Computed values

* Ba4Sc14Zr7C14 [P-3]: r²SCAN E_f -0.63 eV/atom
* NaLuP2S6 [R3], no spin: r2SCAN+rVV10 average volume per atom 22.8 Å³/atom; vs experimental value: NaLuP2S6 (P-1): volume 21.83 Å³/atom (298 K, diffraction)
* orthorhombic BeCa₂P₂ [Ibam, #72]: r2SCAN+rVV10 bulk modulus K 67 GPa
* Zr3N4 [Pnma]: r²SCAN calculated minimum direct energy gap 1.46 eV; vs experimental value: Zr3N4 (cubic (c-Zr3N4), I-43d): band gap 1.6 eV
* triclinic NaZn₅V₅O₂₁S [P1, #1]: r2SCANh average volume per atom 12.1 Å³/atom
* BaCuSi [Pnma]: r²SCAN average volume per atom 26.4 Å³/atom
* double perovskite TaNdSr₂O₆: r²SCAN average volume per atom 14.8 Å³/atom; vs experimental value: volume 14.67 Å³/atom (diffraction)
* orthorhombic Mn₃La₄O₁₂ [Cmce, #64]: r²SCAN average volume per atom 12.0 Å³/atom
* tetragonal SnIn₂CdN₄ [I4̄, #82]: r2SCAN+rVV10 density 6.94 g/cc, energy relative to competing phases 59 meV/atom, cohesive energy E_c 3.67 eV/atom
* orthorhombic Sn₈AlBePd₃₉Sc₇ [Imm2, #44]: r²SCAN magnetization M 0.00 μB/atom
* orthorhombic CuBaLiS₂ [Fddd, #70]: HSE06 calculated energy gap 1.89 eV
* Sn2Nb2O7 [Pc]: r²SCAN E_f -2.28 eV/atom